DFT results

Within SCAN, trigonal Mg₄S₂SeTe (No. 156) is found to have a computed VBM–CBM gap of 1.86 eV.
Within vdW-DF, rhombohedral Sn₂Si₃CGe₄ (No. 160) is found to have a ΔE_f of 0.41 eV per atom.
Within RPBE, tetragonal BaSrZr₂O₆ (No. 121) is found to have a computed E_g (direct) of 3.677 eV.
Within MACE-MPA-0 (machine-learned potential), cubic Er₃AlN (No. 221) is found to have a volume per atom of 21.1 Å³/atom.
Within DFT-PBEsol, cubic BaZrO3 (Pm-3m) is found to have a Debye temperature from elastic constants of 533.8 K. Measurements on it find a Debye temperature of 544 K (from elastic constants, ultrasonic pulse echo).
Within DFT-r2SCAN, FeB-type TiSi (No. 62) is found to have an electronic density of states near the Fermi level (within about 0.2 eV) of 0.278 states/eV per atom.
Within DFT-PBE, antifluorite Li2Te (Fm-3m) (+1.5% uniaxial strain along [001]) is found to have a ρ_calc of 3.373 g cm⁻³, an average distance from each atom to its closest neighbor of 2.828 angstrom, a minimum first-shell coordination distance d_min of Li of 2.828 angstrom, a maximum first-shell bond length around lithium of 2.828 angstrom and a ⟨ε_⊥⟩ of -0.369 %. As measured, unstrained Li2Te (fluorite, Fm-3m) has a density of 3.39 g/cm³ (X-ray).
Within PET-OMat-S (machine-learned potential), monoclinic TiNb₇N₈ (No. 10) is found to have a lowest ω_opt(Γ) (< 0 if imaginary) of -187.2 cm-1.
Within DFT-PBEsol, trigonal Cu₂InGaO₄ (No. 164) is found to have an electron effective mass m* of 0.46 mₑ.
Within Stillinger-Weber (force field), trigonal ordered Hg₀.₅Zn₀.₅Se (No. 156) (remark: without LO-TO splitting) is found to have a highest Γ-point phonon frequency of 317 cm-1.
monoclinic W₂Mo₂S₇Se (No. 8) (+1.2% biaxial strain in the (100) plane) was studied in GFN1-xTB (tight binding) (remark: doubtful), where its m_h* (harmonic average over directions) equals 1.121 mₑ.
Within DFT-PBE, CrO2 (P42nm) (remark: not the ground state) is found to have a ρ_calc of 4.857 g cm⁻³, an average distance from each atom to its closest neighbor of 1.885 angstrom, a lattice parameter a of 4.467 angstrom, a c of 2.878 angstrom and an average distance from the Cr site to its 6 nearest neighbors of 1.910 angstrom. Measurements on CrO2 (P42/mnm) find a density of 4.9 g/cm³.
Within DFT-PBE, orthorhombic Ta₇TiC₈ (No. 47) (+1.6% biaxial strain in the (001) plane, other dimensions held) is found to have an average distance from each atom to its closest neighbor of 2.243 angstrom, a minimum first-shell coordination distance d_min of C of 2.228 angstrom and a maximum first-shell bond length around carbon of 2.271 angstrom.
trigonal Cd₃Zn₃SSe₅ (No. 156) was studied in Stillinger-Weber (force field), where its lowest ω_opt(Γ) (< 0 if imaginary) equals 36.95 cm-1.
Within DFT-r2SCAN, monoclinic As₂SeTe₂ (No. 12) (remark: doubtful: it includes the strain energy of another functional's geometry) is found to have a ΔE_f of 0.05 eV per atom.
Within DFT-r2SCAN, wurtzite InP (P63mc) (+1% uniaxial strain along [0001]) (remark: doubtful) is found to have an average electronic part of the relative permittivity of 9.429. Measurements on unstrained InP (F-43m) find an electronic permittivity of 9.6 (table mostly at 300 K).
orthorhombic SnGeSi₂O₈ (No. 47) (+1.5% uniaxial strain along [010]) was studied in revPBE+D3(BJ), where its volume per atom equals 9.5 Å³/atom.
Within DFT-PBE, an atomically thin sheet of Cd₂AsBr (+0.8% uniaxial strain in its plane, at right angles to a shortest lattice vector) is found to have an average distance from each atom to its closest neighbor of 2.660 angstrom, a thickness t measured between outermost atomic centres of 3.920 angstrom and a maximum first-shell bond length around bromine of 2.917 angstrom.
Within PBE+U, triclinic V₂Ni₃P₂O₁₄ (No. 2) is found to have a volume per atom of 12.0 Å³/atom.
orthorhombic B₂NP (No. 35) (at 1 GPa) was studied in PBE+D3(BJ), where its m_h* (harmonic average over directions) equals 0.442 mₑ.
orthorhombic InGaAl₂Sb₄ (No. 25) (at 2 GPa) was studied in DFT-PBEsol, where its m_h* (harmonic average over directions) equals 0.114 mₑ.
Within DFT-r2SCAN, an atomically thin sheet of GaSbSe₃ is found to have an E_vac − E_F of 5.29 eV.
orthorhombic CsCuO₂ (No. 63) (+1.5% biaxial strain in the (001) plane, other dimensions held) was studied in DFT-PBEsol, where its average distance from each atom to its closest neighbor equals 2.108 angstrom, its minimum first-shell coordination distance d_min of O equals 1.829 angstrom and its maximum first-shell bond length around oxygen equals 1.829 angstrom.
Within DFT-PBE, cubic ordered MgSe₀.₇₅S₀.₂₅ (No. 221) is found to have a Hill shear modulus of 43.87 GPa, an E_Hill of 107.2 GPa, a stiffness matrix element C11 of 120.5 GPa, a stiffness matrix element C12 of 35.89 GPa and a stiffness matrix element C44 of 44.96 GPa.
monoclinic ordered Sb₂Te₀.₇₅Se₂.₂₅ (No. 6) (+0.5% uniaxial strain along [010]) was studied in PBE+D3(BJ), where its maximum first-shell bond length around tellurium equals 2.961 angstrom and its ⟨ε_⊥⟩ equals -0.160 %.
Within PBE+D3, rhombohedral Sb₂Se₂Te (No. 160) (+2% biaxial strain in the (0001) plane) is found to have an E_strain of 5.637 meV per atom and an average in-plane normal stress (+ tensile, − compressive) of 1.549 GPa.
Within DFT (LDA), trigonal Mg₂ZnO₃ (No. 156) (+0.8% biaxial strain in the (0001) plane) is found to have a m_h* (harmonic average over directions) of 1.043 mₑ, an E_strain of 0.771 meV per atom and an average in-plane normal stress (+ tensile, − compressive) of 1.406 GPa.
tetragonal CoS (No. 129) (on the lattice of FeS) was studied in PBE+D3(BJ), where its intraband plasma frequency ω_p (E ∥ c) equals 1.500 eV, its ρ_0λ averaged over transport directions equals 11.29 10⁻¹⁶ Ω m², its (ρλ)_ab equals 7.934 10⁻¹⁶ Ω m² and its (ρλ)_c equals 73.19 10⁻¹⁶ Ω m².
Al2NP (P3m1) was studied in PET-OMAD-S (machine-learned potential), where its stiffness matrix element C44 equals 39.15 GPa, its isotropic Poisson ratio (VRH) equals 0.326, its Vickers hardness predicted by an empirical model equals 6.811 GPa, its longitudinal wave speed c_L in a polycrystal equals 7.961 km/s, its isotropic aggregate V_S equals 4.050 km/s and its Debye temperature from elastic constants equals 548.7 K.
c-HfO₂ was studied in revPBE, where its m_h* (harmonic average over directions) equals 0.741 mₑ.
Within PBE0@PBE, tetragonal NaSi (No. 142) is found to have a computed VBM–CBM gap of 1.95 eV.
Within GW (G0W0@PBE), rhombohedral MoS₂ (+0.75% biaxial strain in the (0001) plane) is found to have a computed E_g (direct) of 2.202 eV.